Calculated properties

- La<sub>5</sub>Mg<sub>4</sub>Ga<sub>4</sub> in #87: r2SCAN volume 26.7 Å³/atom
- Ca2CuGe6 in Amm2: r2SCAN volume 20.4 Å³/atom
- C18H8O2S2 in P21/c: r²SCAN+rVV10 volume 10.3 Å³/atom
- CaAu<sub>2</sub>Al<sub>3</sub> in #12: r2SCAN volume 19.4 Å³/atom
- Pt<sub>3</sub>AlB in #167: r2SCAN volume 13.6 Å³/atom
- Sr2IrPtN in P4/mmm: r2SCAN volume 21.5 Å³/atom
- W3(PO4)2(P2O7)3 in P-3c1: r²SCAN+rVV10 volume 13.4 Å³/atom
- FeTiO<sub>3</sub> (iron(II) titanate) in #63: r²SCAN+U volume 14.8 Å³/atom; vs experiment: FeTiO3 (R-3): volume = 10.53 Å³/atom (diffraction)
- Pb(OH)At in Pnma: r2SCAN volume 23.3 Å³/atom
- GaGeTe3 in Cmc21: r²SCAN+rVV10 volume 29.7 Å³/atom
- Ba<sub>2</sub>NF in #141: r2SCAN volume 23.1 Å³/atom
- Cs2Ac2PaSe6 in C2/m: r²SCAN+rVV10 volume 39.6 Å³/atom